Simulation summary

Task: estimate the PET-OMat-S (machine-learned potential) result for Ga4Al2P3As3 [Cm].
Answer: formation energy from the elements -0.4 eV/atom

Q: What does MACE-MPA-0 (machine-learned potential) give for Al2O6YYb [P-3m1, No. 164]?
A: The formation energy from the elements is -3.1 eV/atom.

Task: estimate the DFT (PBEsol) result for Hf2N5Ta3 [Amm2, No. 38].
Answer: formation energy from the elements -1.4 eV/atom

Q: What does TPSS give for CrMoO6 [P4mm, No. 99] (remark: doubtful: it includes the strain energy of another functional's geometry)?
A: The formation energy from the elements is -1.6 eV/atom.

Q: What does MACE-MPA-0+D3(BJ) (machine-learned potential) give for ordered Mg0.375Zn0.625O [Pm, No. 6]?
A: The formation energy from the elements is -2.0 eV/atom.

Task: estimate the DFT (PBE) result for ordered PbZr0.5Ti0.5O3 [P4/mmm, No. 123] (remark: doubtful: it includes the strain energy of another functional's geometry).
Answer: formation energy from the elements -2.4 eV/atom

Q: What does PET-MAD-S 1.6 (machine-learned potential) give for B2 LaMg?
A: The formation energy from the elements is -0.1 eV/atom.
In the lab, it shows a formation enthalpy of -17.991 kJ/mol (298 K).

Task: estimate the r2SCAN meta-GGA result for MgFe3Se4 [P-4m2] (spins ferromagnetic) (remark: doubtful: it includes the strain energy of another functional's geometry).
Answer: formation energy from the elements -0.3 eV/atom

Q: What does MS2 give for rock-salt HfN [Fm-3m, No. 225]?
A: The formation energy from the elements is -1.8 eV/atom.
Experiment gives it a formation enthalpy of -374 kJ/mol (298 K).

Task: estimate the rev-vdW-DF2 result for HfPtSe4 [P2/m] (remark: doubtful: it includes the strain energy of another functional's geometry).
Answer: formation energy from the elements -0.8 eV/atom

Q: What does RPBE give for CHfN2Ti2 [P3m1, No. 156]?
A: The formation energy from the elements is -1.3 eV/atom.

Task: estimate the BLYP result for Cd2SeTe [P3m1].
Answer: formation energy from the elements -0.6 eV/atom

Task: estimate the DFT (PBEsol) result for AsIn2N [Pm, No. 6].
Answer: formation energy from the elements 0.1 eV/atom

Task: estimate the MACE-MPA-0 (machine-learned potential) result for ordered Mg0.2Cd0.8Te [Imm2, No. 44].
Answer: formation energy from the elements -0.6 eV/atom

Task: estimate the DFT (PBE) result for Mn4P2Zr [P4_2/mnm, No. 136].
Answer: formation energy from the elements -0.7 eV/atom

Task: estimate the DFT (PBEsol) result for LiNa5Te6 [P-62m, No. 189].
Answer: formation energy from the elements -0.7 eV/atom

Q: What does vdW-DF give for In3N7Sc4 [R-3m, No. 166] (R-3m chemical order, 29% hetero-pairs)?
A: The formation energy from the elements is -1.2 eV/atom.

Task: estimate the PET-OMAD-S (machine-learned potential) result for GeN4Si2 [P2_1/m, No. 11].
Answer: formation energy from the elements -0.9 eV/atom

Task: estimate the PET-MAD-S 1.6 (machine-learned potential) result for InGa2N2Sb [P3m1].
Answer: formation energy from the elements -0.3 eV/atom

Task: estimate the PET-OMat-S (machine-learned potential) result for CdPb3SeTe3 [P4/mmm, No. 123].
Answer: formation energy from the elements -0.4 eV/atom

Task: estimate the PBE+D3(BJ) result for pilsenite (Bi4Te3) [R-3m, No. 166].
Answer: formation energy from the elements -0.2 eV/atom

Task: estimate the r2SCAN meta-GGA result for CdS2Sn [R-3m, No. 166] (remark: doubtful: it includes the strain energy of another functional's geometry).
Answer: formation energy from the elements -0.6 eV/atom

Q: What does DFT (PBEsol) give for K2TaNbO6 [P4/mmm]?
A: The formation energy from the elements is -2.7 eV/atom.

Q: What does PBE+D3(BJ) give for ordered Sb2Se0.5Te2.5 [Cm, No. 8]?
A: The formation energy from the elements is -0.1 eV/atom.

Q: What does revPBE give for AgAuO [P4/mmm, No. 123]?
A: The formation energy from the elements is 0.3 eV/atom.

Q: What does DFT-LDA give for V2SSe2 [P-3m1] (remark: doubtful: it includes the strain energy of another functional's geometry)?
A: The formation energy from the elements is -0.4 eV/atom.

Q: What does PW91 give for AlInPt3Zn3 [Amm2, No. 38] (remark: doubtful: it includes the strain energy of another functional's geometry)?
A: The formation energy from the elements is -0.5 eV/atom.

Q: What does DFT (PBEsol) give for Ti3Hf2C2N3 [Cm]?
A: The formation energy from the elements is -1.6 eV/atom.

Q: What does r2SCAN meta-GGA give for Mo4AlSe8 [F-43m] (remark: doubtful: it includes the strain energy of another functional's geometry)?
A: The formation energy from the elements is -0.7 eV/atom.

Q: What does MACE-MPA-0 (machine-learned potential) give for ordered RbIn0.5Ga0.5Se2 [I-42m, No. 121]?
A: The formation energy from the elements is -0.9 eV/atom.

Task: estimate the PBE+D3(BJ) result for 1T-HfS2 [P-3m1, No. 164].
Answer: formation energy from the elements -1.7 eV/atom

Task: estimate the MACE-MPA-0 (machine-learned potential) result for PTi [P6_3/mmc, No. 194].
Answer: formation energy from the elements -1.2 eV/atom
As measured, it has a formation enthalpy of -283 kJ/mol, or -1.47 eV/atom (hexagonal, 298 K).